First-principles data

## Ba2ZnSbP (P21/m)
r2SCAN+rVV10 results
linear pressure coefficient of E_g: -41.6 meV/GPa
calculated derivative of the band gap with respect to ln V: 1.36 eV
calculated direct band gap deformation potential ∂E_g,dir/∂ln V: 1.97 eV
K: 32.6 GPa

## BaVO2(SeO3)F (#61)
DFT (r2SCAN) results
linear pressure coefficient of E_g: -1.8 meV/GPa
calculated derivative of the band gap with respect to ln V: 0.08 eV
calculated direct band gap deformation potential ∂E_g,dir/∂ln V: 0.08 eV
K: 43.3 GPa

## C20H20CdN2O8 (#2)
r2SCAN+rVV10 results
linear pressure coefficient of E_g: -7.9 meV/GPa
calculated derivative of the band gap with respect to ln V: 0.14 eV
calculated direct band gap deformation potential ∂E_g,dir/∂ln V: 0.18 eV
K: 18.1 GPa

## InAl2P3 (Cc)
DFT (r2SCAN) results
linear pressure coefficient of E_g: -18.4 meV/GPa
calculated derivative of the band gap with respect to ln V: 1.52 eV
calculated direct band gap deformation potential ∂E_g,dir/∂ln V: 1.60 eV
K: 82.7 GPa

## CHCl3 (#62)
r2SCAN+rVV10 results
linear pressure coefficient of E_g: -133 meV/GPa
calculated derivative of the band gap with respect to ln V: 1.29 eV
calculated direct band gap deformation potential ∂E_g,dir/∂ln V: 1.22 eV
K: 9.7 GPa

## BaY2O4 (#227)
DFT (r2SCAN) results
linear pressure coefficient of E_g: 30.1 meV/GPa
calculated derivative of the band gap with respect to ln V: -3.37 eV
calculated direct band gap deformation potential ∂E_g,dir/∂ln V: -2.92 eV
K: 112 GPa

## SrSi(AsO4)2 (C2/m)
DFT (r2SCAN) results
linear pressure coefficient of E_g: 39.7 meV/GPa
calculated derivative of the band gap with respect to ln V: -2.79 eV
calculated direct band gap deformation potential ∂E_g,dir/∂ln V: -1.38 eV
K: 70.3 GPa

## Ba3CaGe2O6 (#164)
DFT (r2SCAN) results
linear pressure coefficient of E_g: 3.9 meV/GPa
calculated derivative of the band gap with respect to ln V: -0.29 eV
calculated direct band gap deformation potential ∂E_g,dir/∂ln V: -0.23 eV
K: 74.0 GPa

## C10H15NO2S (#4)
r2SCAN+rVV10 results
linear pressure coefficient of E_g: -115 meV/GPa
calculated derivative of the band gap with respect to ln V: 1.27 eV
calculated direct band gap deformation potential ∂E_g,dir/∂ln V: 1.08 eV
K: 11.1 GPa

## Li4(OH)3Br (P21/m)
DFT (r2SCAN) results
linear pressure coefficient of E_g: 97.6 meV/GPa
calculated derivative of the band gap with respect to ln V: -2.08 eV
calculated direct band gap deformation potential ∂E_g,dir/∂ln V: -2.08 eV
K: 21.3 GPa

## BiSc2SbO8 (Cmmm)
DFT (r2SCAN) results
linear pressure coefficient of E_g: 33.8 meV/GPa
calculated derivative of the band gap with respect to ln V: -5.91 eV
calculated direct band gap deformation potential ∂E_g,dir/∂ln V: -5.91 eV
K: 175 GPa

## C12H10BrCuN6 (#2)
r2SCAN+rVV10 results
linear pressure coefficient of E_g: -76.1 meV/GPa
calculated derivative of the band gap with respect to ln V: 0.99 eV
calculated direct band gap deformation potential ∂E_g,dir/∂ln V: 0.90 eV
K: 13.0 GPa

## ZnTa4Te4Se4 (#216)
r2SCAN+rVV10 results
linear pressure coefficient of E_g: -24.3 meV/GPa
calculated derivative of the band gap with respect to ln V: 1.66 eV
calculated direct band gap deformation potential ∂E_g,dir/∂ln V: 0.61 eV
K: 68.4 GPa

## AgHgSBr (Pmma)
r2SCAN+rVV10 results
linear pressure coefficient of E_g: -32.1 meV/GPa
calculated derivative of the band gap with respect to ln V: 0.79 eV
K: 24.7 GPa

## Cs3Zr7BCl20 (#167)
r2SCAN+rVV10 results
linear pressure coefficient of E_g: 9.8 meV/GPa
calculated derivative of the band gap with respect to ln V: -0.23 eV
calculated direct band gap deformation potential ∂E_g,dir/∂ln V: -0.42 eV
K: 23.2 GPa

## C8H5NO2 (#2)
r2SCAN+rVV10 results
linear pressure coefficient of E_g: -62.6 meV/GPa
calculated derivative of the band gap with respect to ln V: 0.87 eV
calculated direct band gap deformation potential ∂E_g,dir/∂ln V: 0.86 eV
K: 13.9 GPa

## HfSnO4 (#65)
DFT (r2SCAN) results
linear pressure coefficient of E_g: 37.0 meV/GPa
calculated derivative of the band gap with respect to ln V: -7.89 eV
calculated direct band gap deformation potential ∂E_g,dir/∂ln V: -7.89 eV
K: 214 GPa

## Sr5Sb2OS (#123)
r2SCAN+rVV10 results
linear pressure coefficient of E_g: -42.0 meV/GPa
calculated derivative of the band gap with respect to ln V: 1.95 eV
calculated direct band gap deformation potential ∂E_g,dir/∂ln V: 1.95 eV
K: 46.3 GPa

## NaBiO2 (#15)
DFT (r2SCAN) results
linear pressure coefficient of E_g: -89.5 meV/GPa
calculated derivative of the band gap with respect to ln V: 3.75 eV
calculated direct band gap deformation potential ∂E_g,dir/∂ln V: 3.75 eV
K: 41.9 GPa

## Ni2ScGeO6 (#1)
r2SCAN+U results
linear pressure coefficient of E_g: 0.4 meV/GPa
calculated derivative of the band gap with respect to ln V: -0.07 eV
calculated direct band gap deformation potential ∂E_g,dir/∂ln V: -0.42 eV
volume scaling exponent of the magnetic moment: 0.55
K: 204 GPa

## C7H4AgNO2S2 (P21/c)
r2SCAN+rVV10 results
linear pressure coefficient of E_g: -109 meV/GPa
calculated derivative of the band gap with respect to ln V: 1.88 eV
calculated direct band gap deformation potential ∂E_g,dir/∂ln V: 2.30 eV
K: 17.3 GPa

## Li4P2O8·4H2O (P21/c)
DFT (r2SCAN) results
linear pressure coefficient of E_g: 49.2 meV/GPa
calculated derivative of the band gap with respect to ln V: -2.01 eV
calculated direct band gap deformation potential ∂E_g,dir/∂ln V: -2.21 eV
K: 40.9 GPa

## Tl3FeCl5 (#97)
r2SCAN+U+rVV10 results
linear pressure coefficient of E_g: -35.6 meV/GPa
calculated derivative of the band gap with respect to ln V: 0.85 eV
calculated direct band gap deformation potential ∂E_g,dir/∂ln V: 1.03 eV
volume scaling exponent of the magnetic moment: 0.01
K: 23.7 GPa

## SrTiO3 (P21/m)
DFT (r2SCAN) results
linear pressure coefficient of E_g: 39.8 meV/GPa
calculated derivative of the band gap with respect to ln V: -2.76 eV
K: 69.3 GPa
experiment: SrTiO3 (Pm-3m): bulk modulus 176 GPa (298 K, isothermal)

## AgAuAl2Te4 (I-4)
r2SCAN+rVV10 results
linear pressure coefficient of E_g: 81.3 meV/GPa
calculated derivative of the band gap with respect to ln V: -4.42 eV
calculated direct band gap deformation potential ∂E_g,dir/∂ln V: -4.42 eV
K: 54.4 GPa

## K2PdS8O26 (#2)
DFT (r2SCAN) results
linear pressure coefficient of E_g: 21.3 meV/GPa
calculated derivative of the band gap with respect to ln V: -0.29 eV
calculated direct band gap deformation potential ∂E_g,dir/∂ln V: -0.30 eV
K: 13.5 GPa

## Ba2P2TeO9 (#2)
DFT (r2SCAN) results
linear pressure coefficient of E_g: 3.3 meV/GPa
calculated derivative of the band gap with respect to ln V: -0.18 eV
calculated direct band gap deformation potential ∂E_g,dir/∂ln V: -0.05 eV
K: 53.5 GPa

## BaTi8O16 (#82)
r2SCAN+U results
linear pressure coefficient of E_g: -9.0 meV/GPa
calculated derivative of the band gap with respect to ln V: 1.26 eV
volume scaling exponent of the magnetic moment: 0.17
K: 139 GPa

## La3AsO3 (#148)
DFT (r2SCAN) results
linear pressure coefficient of E_g: -9.3 meV/GPa
calculated derivative of the band gap with respect to ln V: 0.77 eV
calculated direct band gap deformation potential ∂E_g,dir/∂ln V: 0.75 eV
K: 82.6 GPa

## K2SnBr6 (#14)
r2SCAN+rVV10 results
linear pressure coefficient of E_g: -59.1 meV/GPa
calculated derivative of the band gap with respect to ln V: 0.91 eV
calculated direct band gap deformation potential ∂E_g,dir/∂ln V: 0.90 eV
K: 15.4 GPa
experiment: K2SnBr6 (phase not stated): bulk modulus 12.5 GPa

## Tl2GeS3 (#2)
r2SCAN+rVV10 results
linear pressure coefficient of E_g: -131 meV/GPa
calculated derivative of the band gap with respect to ln V: 2.79 eV
calculated direct band gap deformation potential ∂E_g,dir/∂ln V: 3.62 eV
K: 21.2 GPa

## belloite (Cu(OH)Cl)
r2SCAN+rVV10 results
linear pressure coefficient of E_g: 9.2 meV/GPa
calculated derivative of the band gap with respect to ln V: -0.46 eV
calculated direct band gap deformation potential ∂E_g,dir/∂ln V: -0.68 eV
volume scaling exponent of the magnetic moment: 0.10
K: 50.3 GPa
experiment: bulk modulus 49.2 GPa (monoclinic Phase-I, powder, 300 K, high-pressure synchrotron XRD)